Computed values

Compound; Space group; System; Functional; Remark; Result; experiment
Li2FeVF7; #44; -; PBE+U; -; atomic volume 13 Å³/atom; -
alpha-MoSi2; I4/mmm; -; DFT-PBE; -; atomic volume 14 Å³/atom; volume = 13.42 Å³/atom (diffraction)
MoO3; -; freestanding sheet, in-plane strain: +1.5%, biaxial; GLLB-SC; -; orientationally averaged effective hole mass (harmonic average) 1.421 mₑ; -
WMoO5; I4mm; -; LAK; -; calculated electronic band gap 0.0 eV; -
BC2P; #25; -; DFT-PBEsol; -; Debye temperature from elastic wave velocities 1435 K; -
In6P5Sb; #8; uniaxially strained by -0.5% along [100]; PET-OMAD-S (machine-learned potential); -; atomic volume 27 Å³/atom; -
Pb2ZrTiO6; #99; -; DFT-PBE; doubtful; conduction-band effective mass 0.93 mₑ; -
WSeS; Cm; -; PET-OMAD-S+D3(BJ) (machine-learned potential); -; atomic volume 18 Å³/atom; -
PbGe2; #164; -; DFT-PBE; -; formation energy per atom 0.2 eV atom⁻¹; -
Cd4SiS6; #9; -; DFT-PBEsol; -; conduction-band effective mass 0.18 mₑ; -
TaVN2; P4/mmm; at 5 GPa; DFT-PBEsol; -; "lattice parameter a 3.000 Å; unit-cell edge length c 4.231 Å; density 11.33 g/cm³; mean nearest-neighbour distance 2.115 Å; shortest Ta–X distance (X in the first shell) 2.115 Å; distance from Ta to its farthest first-shell neighbor 2.121 Å"; -
Hg3ZnS2Se2; #139; -; PET-MAD-S 1.6 (machine-learned potential); -; formation energy per atom -0.2 eV atom⁻¹; -
Y2TaNbO8; C2; +1.5% uniaxial strain along [001], other dimensions held; DFT (r2SCAN); -; conduction-band effective mass 3.27 mₑ; -
NbSe2; -; freestanding sheet; DFT-PBE; -; work function Φ 5.5 eV; -
Sr2AlNbO6; #123; -; DFT-PBE; -; calculated Eg^dir 1.176 eV; -
In2B3N4P; #44; -; PET-OMat-S+D3(BJ) (machine-learned potential); -; atomic volume 10 Å³/atom; -
L10 PtPd; P4/mmm; +0.75% biaxial strain in the (001) plane; DFT-PBE; -; "density of states within about 0.2 eV of the Fermi energy 1.887 states/eV per atom; Fermi velocity averaged over the Fermi surface 3.217 10⁵ m/s; total energy per atom referenced to zero strain 0.988 meV per atom; average of the two in-plane principal stresses (tension taken as positive) 1.413 GPa"; -
ordered W0.75Mo0.25Si2; #65; -; DFT (r2SCAN); -; "lattice parameter a 4.540 Å; b-axis length 7.808 Å; unit-cell edge length c 9.085 Å; density 8.994 g/cm³; mean nearest-neighbour distance 2.588 Å; shortest W–X distance (X in the first shell) 2.608 Å"; -
ordered Ga0.5Al0.5Sb; #12; -; DFT-PBE; without LO-TO splitting; highest optical phonon frequency at Γ 247 cm⁻¹; -
YInAlSb3; #107; -; DFT-PBEsol; -; formation energy per atom -0.3 eV atom⁻¹; -
CsLaMoO5; P4/nmm; at 6 GPa; DFT-PBE; -; conduction-band effective mass 5.19 mₑ; -
HfTi2VO8; #47; uniaxially strained by +2% along [001]; DFT-PBEsol; -; magnetic moment 0.1 Bohr magnetons per atom; -
Na3CuO2; #72; (001) plane strained biaxially by -0.8%; PET-OMat-S (machine-learned potential); -; atomic volume 14 Å³/atom; -
Hg2PI; #156; keeping the Cd2PI lattice; PBE+D3(BJ); -; density of states within about 0.2 eV of the Fermi energy 0.063 states/eV per atom; -